DFT results

Na2GeReO6 (#14) | r2SCAN | volume: 10 Å³/atom
SbPO4 (I41) | r2SCAN+D4 | volume: 12 Å³/atom
cubic perovskite RbHgF3 (Pm-3m) | PBE | volume: 20 Å³/atom [measured: volume = 17.86 Å³/atom (diffraction)]
thenardite (Na2SO4) (Fddd) | r2SCAN | volume: 12 Å³/atom [measured: volume = 12.67 Å³/atom (diffraction)]
CsN3 (#12) | r2SCAN | volume: 21 Å³/atom
Mn2O3 (Pmmn) | r2SCAN+U | volume: 11 Å³/atom [measured: Mn2O3 (Ia-3): volume = 10.48 Å³/atom (diffraction)]
Ba2TiGe2O8 (P4bm) | r2SCAN+rVV10 | volume: 16 Å³/atom [measured: Ba2TiGe2O8 (Cmm2): volume = 15.61 Å³/atom (diffraction)]
Fe2Se3S (Pm) | r2SCAN | volume: 16 Å³/atom
YbSb2O4Cl (#123) | r2SCAN | volume: 15 Å³/atom
Na3CuSe2 (#132) | r2SCAN+rVV10 | volume: 24 Å³/atom
SrCrHO2 (#51) | r2SCAN | volume: 11 Å³/atom
NaCdAs (#62) | PBE | volume: 23 Å³/atom [measured: volume = 22.71 Å³/atom (diffraction)]
Sr2ZnH6 (#225) | r2SCAN | volume: 12 Å³/atom
TlFe2S2 (#139) | r2SCAN | volume: 20 Å³/atom
CaRhIn2 (#63) | r2SCAN | volume: 22 Å³/atom
MnU2O6 (#71) | r2SCAN+rVV10 | volume: 12 Å³/atom